Calculated properties

SrCd2PSb [P3m1]
functional: PBEsol
cell volume per atom: 26 Å3/atom

PdPb2Sn2 [P2/c]
functional: PET-MAD-S 1.6 (machine-learned potential)
remark: without LO-TO splitting
highest Γ-point phonon frequency: 142 1/cm

gamma-Nb4N3, (100) surface, 10.9 Å thick film
functional: PET-OMat-S (machine-learned potential)
surface energy σ: 1.3 J/m2

KSbS2 [C2/c], (001) surface, 8.9 Å thick film
functional: r2SCAN+rVV10
electron affinity χ: 3.2 eV

ScTlS2 [P63/mmc], (11-20) surface, 5.6 Å thick film
functional: PBEsol
surface energy σ: 0.7 J/m2

α-CdSO4
functional: PBE
cell parameter a: 6.589 Å
b: 4.857 Å
unit-cell edge length c: 4.887 Å
experimental value: a = 6.558, b = 4.698, c = 4.719 Å (diffraction, on the paper's own axes)

AlBN2 [R3m], (11-20) surface, 7.1 Å film
functional: r²SCAN
electron affinity χ: 2.4 eV

ordered Ge0.5Si0.5O2 [Pmn21], (100) surface, 8.4 Å thick film
functional: LAK
remark: doubtful: it includes the strain energy of another functional's geometry
surface energy σ: 2.2 J/m2

TaWSe4 [P-3m1], neutral hydrogen interstitial defect, 36-atom supercell
functional: r2SCAN+D3(BJ)
maximum host-atom displacement: 0.080 Å

BC8 Ge, (110) surface, film thickness: 9.8 Å, termination: H
functional: PBEsol
electron affinity χ: 4.1 eV

CdNiCl4 [C2/m], atomically thin sheet, 2-layer
functional: r2SCAN+rVV10
largest local magnetic moment (spin contribution): 1.625 μB

Li3Al2GaO6 [C2/m], (010) surface, 4.3 Å film
functional: PBEsol
⟨d_NN⟩: 1.862 Å
distance between the top and bottom atomic planes of the slab: 2.922 Å
shortest interatomic distance: 1.751 Å